DFT results

According to rSCAN, Al2LaLuO6 (R3, No. 146) has an effective mass of electrons of 4.90 m₀.
At the r2SCAN+D3(BJ) level, AlGaLa2O6 (C2/m, No. 12) shows an effective mass of electrons of 0.70 m₀.
At the PBEsol+U level, CuNa3O2 (R-3c, No. 167) shows an effective mass of electrons of 0.71 m₀.
At the DFT (LDA) level, an atomically thin sheet of 4H-S2Sn (4 monolayers) shows an effective mass of electrons of 0.33 m₀.
According to r2SCAN+D3(BJ), CdH4MgO4 (C2/m, No. 12) has an effective mass of electrons of 0.38 m₀.
At the PBE+D3(BJ) level, an atomically thin sheet of BiSb3Te6 (Pm, No. 6) (1L) shows an effective mass of electrons of 0.10 m₀.
According to DFT-r2SCAN, GeO8Pb2Si (C2/m, No. 12) has an effective mass of electrons of 0.16 m₀.
According to DFT-PBEsol, Ga2S2SeTeTl2 (Pma2, No. 28) (remark: doubtful: the gap is so narrow that the bands may be inverted) has an effective mass of electrons of 0.29 m₀.
At the DFT (LDA) level, 3R-MoSe2 (R3m, No. 160) shows an effective mass of electrons of 0.54 m₀. When MoSe2 (1H monolayer, P63/mmc) is measured, the electron mass is 0.8 m_e (monolayer, temperature dependence of Shubnikov-de Haas oscillation amplitude).
According to PBE+D3(BJ), an atomically thin sheet of AlCl3 (C2/m, No. 12) (4 monolayers) has an effective mass of electrons of 1.20 m₀.
According to GLLB-SC, BrIP2Sn2 (Cm, No. 8) has an effective mass of electrons of 0.37 m₀.
At the rev-vdW-DF2 level, Br6CdNi2 (C2/m, No. 12) shows an effective mass of electrons of 1.82 m₀.
At the SCAN level, Cl8GePb2Sn (P2/m, No. 10) shows an effective mass of electrons of 0.52 m₀.
At the DFT-PBEsol level, MgO6Zn5 (P31m, No. 157) shows an effective mass of electrons of 0.19 m₀.
According to DFT-PBEsol, CsRbTl2BrCl5 (Imm2) has an effective mass of electrons of 0.25 m₀.
At the DFT-PBE level, SSeW (Cm, No. 8) (remark: doubtful) shows an effective mass of electrons of 0.50 m₀.
According to DFT-PBE, S7SeSn4 (R3m, No. 160) has an effective mass of electrons of 0.39 m₀.
At the DFT-PBE level, As3HgNaSbSc3 (R3m, No. 160) (remark: doubtful: the gap is so narrow that the bands may be inverted) shows an effective mass of electrons of 0.14 m₀.
According to DFT-PBEsol, Ge6Hf4Ni3Pt3Zr2 (Pmm2, No. 25) has an effective mass of electrons of 0.60 m₀.
According to r2SCAN+D3(BJ), SSe3Zr2 (P21, No. 4) has an effective mass of electrons of 0.60 m₀.
According to vdW-DF-cx, Hf2S8SnTi (Cm, No. 8) (remark: doubtful: the gap is so narrow that the bands may be inverted) has an effective mass of electrons of 0.50 m₀.
According to rev-vdW-DF2, an atomically thin sheet of I3S2SbSn2 (Cmc21, No. 36) (1L) has an effective mass of electrons of 0.30 m₀.
According to DFT-PBEsol, CdGaInO4 (R3m, No. 160) has an effective mass of electrons of 0.15 m₀.
According to PBEsol+D3(BJ), Al2As3Ga (Cc, No. 9) (remark: doubtful) has an effective mass of electrons of 0.32 m₀.
At the DFT (LDA) level, Al2As7B2In4Sb (Amm2, No. 38) (remark: doubtful: the gap is so narrow that the bands may be inverted) shows an effective mass of electrons of 0.04 m₀.
At the DFT-PBEsol level, F8Mg3Zn (Immm, No. 71) shows an effective mass of electrons of 0.52 m₀.
At the rev-vdW-DF2 level, a sheet of Hf2ZrTiN4Br4 (Fmm2) (1 layer) shows an effective mass of electrons of 0.34 m₀.
According to rev-vdW-DF2, WMoO6 (Pmn21) has an effective mass of electrons of 0.77 m₀.
According to DFT-PBE, InMnO8V2 (C2/m, No. 12) has an effective mass of electrons of 6.90 m₀.
At the DFT-PBE level, Cs2Te3 (Cmc21) shows an effective mass of electrons of 0.49 m₀.
According to optB88-vdW, Mg3HgZn4S8 (R3m) has an effective mass of electrons of 0.17 m₀.
At the PBE+D3(BJ) level, InAlO3 (Cm) shows an effective mass of electrons of 0.26 m₀.